DFT results

crystal	symmetry	case	method	remark	result	lab value
4H-carborundum	P6₃mc, no. 186	Niᵢ, 4H polytype, charge +1, spin 1/2, about Cs symmetry, nucleus: Si with 4 C at 1.85 to 1.89 Å, 3.74 Å from the atom with the most spin	DD-PBE0 on HSE06 geometries	-	N↑ − N↓ in the atom's Voronoi cell 0.004 electrons	-
SiCl4 adsorbed on bare GaSb(110)	-	coverage 0.63 per nm², intact	RPBE-D3//r2SCAN+rVV10	the same calculation in r2SCAN+rVV10 missed its lab check	adsorption energy (negative if bound) -0.38 eV	-
amorphous oxide of In and Zn in the atomic ratio 1:1	-	O atom (bonded to 3 In; 3.84 Å from the defect) at interstitial H (charge -1; as H on metal; nearest metals Zn at 1.7 Å, In at 1.8 Å, Zn at 2.5 Å, In at 2.8 Å and Zn at 3.3 Å)	r²SCAN	such values missed their lab check; a learned potential made the glass; usually not the lowest form at this charge	¹⁷O NMR quadrupolar coupling parameter C_Q 5.56 MHz; EFG asymmetry parameter η 0.30	-
O at the asymmetric 61.9° grain boundary (1 -5 5)/(-7 -1 1) (Σ17) in bcc Mo	-	lowest arrangement found, 5.64 solute atoms per nm²	LAK + Landauer transport	the same calculation in r2SCAN missed its lab check on pure metals' clean boundaries; a lower structure may exist	solute contribution to the specific grain boundary resistance 0.437 fΩ m²; Sharvin-corrected specific resistance 1.46 fΩ m²; R̄ (incident from (1 5̄ 5) grain) 61.9 %; R̄ (incident from (7̄ 1̄ 1) grain) 64.1 %; specific Landauer conductance (per unit area) 0.4309 ×10¹⁵ S/m²	-
amorphous Si3N4 with 4.3 NH2 and 4.3 NH per nm²	-	tetrakis(dimethylamido)hafnium adsorbed on a full inhibitor layer of benzotriazole (bound by benzotriazole + NH2* → C6H4N3* + NH3; 3.4 per nm²), 1.16 nm² cell	optB88-vdW//r2SCAN+rVV10	not checked against measurements; one patch of a glass that a learned potential made; the slab has a lower form	molecular ΔE_ads (negative for binding) -0.95 eV	-
Cu at the coincidence interface of Mo(110) with Ta-terminated WC-type TaN(0001)	-	one solute atom per 1.05 nm², matched at 15:14 surface cells, rotated by 0.4°, TaN strained by 1.4% and -0.7%	r²SCAN	this method missed its lab check; an idealized interface, with no sites tried inside the TaN; the host has moments that may be an artifact	ΔW_sep per solute atom (Rice-Wang), solute on the Mo fracture surface, negative for embrittlement -0.51 eV; ΔW_sep (solute on the Mo fracture surface) -0.08 J m⁻²	-
IGZO	R3m, no. 160	Sb_{Zn}, ordered structure, charge state +3, phonon-carrier scattering neglected, defect concentration 1×10²⁰ cm⁻³, directionally averaged	r2SCAN + T-matrix and Boltzmann transport	this method missed its lab check on dopants that give free carriers; the defect's scattering is probably a little low; the real, disordered material conducts heat much less well	lattice thermal conductivity at 300 K with a boundary scattering length of 20 nm 4.55 W/(m K); lattice thermal conductivity at 300 K with a boundary scattering length of 100 nm 7.33 W/(m K); lattice thermal conductivity at 300 K with a boundary scattering length of 1000 nm 12.1 W/(m K)	-
midpoint of the 1/6[112̄](111) slip path in a random fcc Al₀.₈₃₃Ag₀.₁₆₇ alloy	-	segregation-free	r²SCAN	not checked against measurements	γ-surface energy 193 mJ/m²	-
Rh₂YSi₂	I4/mmm, no. 139	-	PBEsol	-	lattice parameter a 4.0125 Å; lattice parameter c 9.9197 Å	a = 4.018, c = 9.897 Å (powder, X-ray diffraction)
B2 ScRh	Pm-3m	r2SCAN structure	r²SCAN	-	ρ₀λ figure of merit in the constant-mean-free-path approximation 17.4 ×10⁻¹⁶ Ω m²	-
cubic BiAuCa	-	r2SCAN-relaxed structure	r2SCAN+SOC + Boltzmann transport with a constant mean free path	not checked against measurements; without dispersion, so weakly bound layers or chains may lie too far apart	transverse orbital magnetoresistance ratio averaged over three axes for field times mean free path of 100 T nm 3.1 %; transverse orbital magnetoresistance ratio averaged over three axes for field times mean free path of 1000 T nm 140 %; orbital Δρ∥/ρ0 averaged over three axes at Bℓ = 100 T·nm 2.8 %; orbital Δρ∥/ρ0 averaged over three axes at Bℓ = 1000 T·nm 80 %	-
Rh₃YSi₂	Imma, no. 74	r²SCAN geometry, c < a < b setting	HSE06 + Boltzmann transport with a constant mean free path	not checked against measurements	transverse orbital magnetoresistance ratio averaged over three axes for field times mean free path of 100 T nm 2.3 %; transverse orbital magnetoresistance ratio averaged over three axes for field times mean free path of 1000 T nm 79 %; orbital Δρ∥/ρ0 averaged over three axes at Bℓ = 100 T·nm 0.84 %; orbital Δρ∥/ρ0 averaged over three axes at Bℓ = 1000 T·nm 14 %	-
V_Ga–2H near the a-Al₂O₃/a-InGa₃Zn₂O₈ interface	-	2.2 Å from interface 1 on the amorphous InGa₃Zn₂O₈ side	HSE06	one site in one model	net spin polarization N↑ − N↓ in charge state +2 1 Bohr magnetons; largest atomic Hirshfeld spin population, on O, charge state +2 0.58 Bohr magnetons	-
bixbyite In2O3	Ia-3	Mo on In's site, on the In site with 6 O neighbours at a mean 2.19 Å, net spin 1 μB at charge +2 and 2 μB at charge +1, in a metastable form at charge +2	HSE06	such barriers missed their lab check, and real ones can be far lower	classical electron-capture energy barrier from the crossing of the configuration-coordinate curves, initial charge +2 0.05 eV; nonradiative electron capture barrier in the Marcus approximation, charge state +2 before capture 0.05 eV	-
aqueous In-Sb scission with HCl as the etching species (InCl₂(H₂O)-SbH₂ cluster for InSb)	-	1 M pre-complexed etchant, +3 explicit H2O, new metal-ligand bond forms first	ωB97M-V/SMD//B3LYP-D4	this method missed its lab check; the change with temperature is unreliable; the metal has fewer neighbors than in many solids, so may react far more easily than its film; the metal may hold too few waters; ωB97M-V's barriers on metals are below measured ones	Gibbs energy of activation at 80 °C taken as the largest increase from the reactants or any preceding minimum 79.6 kJ mol⁻¹; log10 k (Eyring, per bond, k in s⁻¹, 80 °C, 1 M preassociated etchant) 1.1	-
clean Si(001)-(2×1) with one top-layer Ga neighbour that is not bonded to the reaction site, at the nearest like site	-	reaction AsH3(g) → AsH2* + H* (dissociative adsorption) at the two atoms of one dimer (bare Si and bare Si), cell cross-section 2.36 nm² parallel to the surface	r2SCAN+rVV10	not checked against measurements	precursor-state adsorption energy before reaction (negative = bound) -0.88 eV; product energy referenced to the separated reactants -2.51 eV	-
MgO	Fm-3m	interstitial P, charge +3, no free-carrier scattering, 1e20 defects/cm³, 300 K, relaxation-time approximation	HSE06 (partly with r2SCAN force constants) + T-matrix and Boltzmann transport	the same calculation in r2SCAN missed its lab check on dopants that give free carriers; the defect's scattering is probably a little low	frequency below which phonons carry 50% of the heat 4.7 THz; phonon mean free path ℓ at which the normalised accumulated κ is 50% 23 nm	-
amorphous HfO2 with 6.7 F per nm²	-	reaction Hf* + F* + H2(g) → HfH* + HF(g) at a top Hf atom (originally bonded to 5 F and 1 O), 1.19 nm² cell	ωB97M-V//r2SCAN+rVV10	not checked against measurements; one patch of a glass that a learned potential made; the surface is metastable, as it has a lower form	reaction energy ΔE for taking up the ligand 2.05 eV	-
amorphous InGaZnO_x (In/Ga/Zn molar ratio 2/1/2)	-	Zn atom (bonded to 4 O at 1.87 to 2.12 Å), pristine, quenched model 2	r²SCAN	such values missed their lab check; a learned potential made the glass; the sign means little, as η is near 1	C_Q (e²qQ/h) of ⁶⁷Zn -33.3 MHz; EFG asymmetry parameter η 0.99	-
antiparallel vdW heterojunction of 1L SnS₂ on 1L ZrS₂ during interlayer slip from AbC-AcB to AbC-BaC	-	atomic planes listed from the bottom, A/B/C for anions, layers strained to share one in-plane unit cell	LDA	not checked against measurements; the LDA lacks long-range dispersion	interlayer binding energy (in AbC AcB stacking) 11.92 meV/Å²	-
alpha-quartz SiO2	P3221	Hg on Si's site, net spin 1 μB at charge -1 and 0 μB at charge -2, in a metastable form at charge -1	DD-r2SCAN	-	offset ΔQ of the potential energy curve minima for charge states -1 and -2 8.41 amu^½ Å; peak atomic displacement for the -1/-2 charge-state pair 0.48 Å	-
clean Si(001)-2×1, with one Sn atom just under the site	-	reaction AsH3(g) → AsH2* + H* (dissociative adsorption) at the two atoms of one dimer (bare Si and bare Si), 2.36 nm² cell	RPBE//r2SCAN+rVV10	r2SCAN+rVV10 missed its lab check on barriers	saddle-point energy relative to the separated reactants 0.13 eV; reverse activation energy 1.99 eV	-
Hf₀.₅Zr₀.₅O₂ with the monoclinic P21/c structure, Bi acceptors on 12.5% of the cation sublattice, O-site vacancies (3.12%) providing charge compensation	-	fully relaxed, single Hf₁₄Zr₁₄Bi₄O₆₂ SQS	r²SCAN	not checked against measurements	smallest pseudocubic lattice constant 5.196 Å; intermediate pseudocubic lattice constant 5.225 Å; pseudocubic long-axis length 5.421 Å	-
amorphous InGaZnO_x (In/Ga/Zn molar ratio 2/3/1)	-	O atom (bonded to 1 In and 2 Ga; 3.56 Å from the defect) at interstitial H (charge -1; as a hydroxyl; nearest metals Ga at 2.5 Å, Ga at 2.7 Å, In at 2.8 Å, In at 3.0 Å and Ga at 3.2 Å)	LAK on r2SCAN geometries	such values missed their lab check; a learned potential made the glass; it may ionize in a larger cell; metals trap two of the electrons, and in HSE06 such forms are almost never as stable as charge +1	¹⁷O NMR quadrupolar coupling parameter C_Q 4.79 MHz	-
fluorinated monoclinic ZrO2(-111), with 18.0 F per nm²	-	reaction ZrH* + F* + H2(g) → ZrH2* + HF(g) at a top Zr atom (originally bonded to already come out onto the surface, 6.4 Å from its site, and has 6 F), in a rebuilt form of the surface, 1.33 nm² cell	rev-vdW-DF2//r2SCAN+rVV10	not checked against measurements; includes a rearrangement of the surface; the surface has many rebuilt forms, and lower ones may exist; the surface is metastable, as it has a lower form	reaction energy ΔE for taking up the ligand 1.72 eV	-
phosphosilicate glass (PSG) with P:Si = 1:8 (Si₃₂P₄O₇₄ model)	-	one H2 molecule, one amorphous cell, at its Si9P1O10 ring bottleneck, nearest atom 2.13 Å from the center in the gas-free matrix, minimum penetrant–matrix distance H–O 2.35 Å	transition-state theory on r2SCAN+rVV10	not checked against measurements; the glass is a bond-switching model; uncertain by an order of magnitude or more; a real film may be far more permeable	log10 permeability coefficient (mol m⁻¹ s⁻¹ Pa⁻¹) for that cell at 25 °C, dilute gas -18.8; log10 permeability coefficient (mol m⁻¹ s⁻¹ Pa⁻¹) for that cell at 200 °C, dilute gas -16.7; log10 permeability coefficient (mol m⁻¹ s⁻¹ Pa⁻¹) for that cell at 400 °C, dilute gas -15.6; log10 permeability coefficient (mol m⁻¹ s⁻¹ Pa⁻¹) for that cell at 900 °C, dilute gas -14.4	-
planar-constrained layered hexagonal phase of AlN with yttrium occupying entire c-axis columns at a cation fraction of 8.33%	-	Al₄₄Y₄N₄₈ periodic cell, no epitaxial constraint, relaxed lattice	r²SCAN	not checked against measurements	energy referenced to the wurtzite polymorph 295.9 meV per formula unit	-
Al(111) with one in four surface atoms substituted by Ge	-	-	r2SCAN+rVV10	the added element's arrangement is assumed	WF 4.20 eV	-
polar orthorhombic (Pca21) Hf0.5Zr0.5O2 with N on 6.25% of the anion sites and compensating vacancies on 3.12% of the O sites	-	stress-free, one quasi-random Hf16Zr16O58N4 cell, uniform polarization reversal with the polar and spacer layers swapping roles	LDA	not checked against measurements	ΔEsw (switching barrier) 50.3 meV per formula unit; energy difference between the reversed and initial states at fixed dopant positions 45.4 meV per formula unit; Ps = ΔP/2 along the c axis 46.9 μC/cm2	-
zinc blende ZnO with Na on 25% of the cation sites and Ga on 25% of the cation sites	-	stress-free, one quasi-random Zn24Na12Ga12O48 cell	r2SCAN+rVV10	not checked against measurements	lattice parameter a 4.621 Å	-
cubic aluminium phosphide	-	Siᵢ, best-case growth conditions for incorporation, μ_Si = 0 eV with the elemental standard state as zero	r2SCAN with HSE06 band edges	a lower state may be missing; not checked against measurements	E_f(q = +2, EF = E_VBM) 1.63 eV; E_f(q = +1, EF = E_VBM) 3.04 eV; E_f(q = 0, EF = E_VBM) 4.64 eV; E_f(q = -1, EF = E_VBM) 7.35 eV; E_f(q = -2, EF = E_VBM) 9.87 eV	-
gas-phase reaction C2H6 → 2 CH3	-	-	rev-vdW-DF2//PBE0-D3(BJ)	-	reaction enthalpy at 298 K 375.3 kJ mol⁻¹	-